1. In3GaS4 in Cm: MACE-MPA-0+D3(BJ) (machine-learned potential) volume 26 Å3/atom
2. InNi$_2$Zr$_2$ in Cmmm, no. 65: r2SCAN+rVV10 volume 17 Å3/atom
3. AlAsSSi in P3m1, no. 156: HSE06+D3 volume 23 Å3/atom
4. BaHgMgNSr in Pmmm, no. 47: PET-OMat-S (machine-learned potential) volume 27 Å3/atom
5. MoBiF6 in R-3: r2SCAN volume 16 Å3/atom
6. chalcopyrite AgAlSe2 in I-42d: GAM volume 27 Å3/atom; vs measured: volume = 23.83 Å³/atom (diffraction)
7. HfN$_4$TiZr$_2$ in P4mm, no. 99: PET-OMat-S (machine-learned potential) volume 11 Å3/atom
8. BrHOSr in P6$_3$mc, no. 186: r2SCAN volume 20 Å3/atom
9. PdPt$_2$Sr$_4$ in R$\bar{3}$m, no. 166: r2SCAN+SOC volume 28 Å3/atom
10. S$_5$SeSn$_3$ in P31m, no. 157: SevenNet-l3i5+D3(BJ) (machine-learned potential) volume 23 Å3/atom
11. Mg4Rh2PtAu in R-3m: PBEsol volume 15 Å3/atom
12. Fe$_4$Ga$_2$GeSn in I4/mmm, no. 139: PBEsol volume 12 Å3/atom
13. CaYPt4In2 in P-6m2: PET-OMat-S (machine-learned potential) volume 21 Å3/atom
14. Co$_3$Ni$_2$Ru$_2$ in R3m, no. 160: PET-OMat-S (machine-learned potential) volume 12 Å3/atom
15. CoNiGe in P-62m: PBEsol volume 11 Å3/atom
16. HfSc7As4 in I-42m: r2SCAN volume 20 Å3/atom
17. AsGa$_4$NPSb in C2, no. 5: HSE06 volume 20 Å3/atom
18. Rb2PdSe2 in Immm: HSEsol volume 29 Å3/atom
19. GaIS in Pmn2$_1$, no. 31: HSE06+D3(BJ) volume 28 Å3/atom
20. AuCuZr in P$\bar{6}$m2, no. 187: EAM (force field) volume 18 Å3/atom
21. Se$_5$Sr$_8$Te in C2/m, no. 12: PET-OMAD-S (machine-learned potential) volume 35 Å3/atom
22. Bi$_3$Ca$_2$ in C2/m, no. 12: PBEsol volume 31 Å3/atom
23. Sr2YScAg2S2Se4 in C2/m: BLYP volume 26 Å3/atom
24. MgV2O6 in C2/m: PBEsol (remark: doubtful: this method may have relaxed the cell to another structure than the given one) volume 13 Å3/atom; vs measured: volume = 11.28 Å³/atom (diffraction)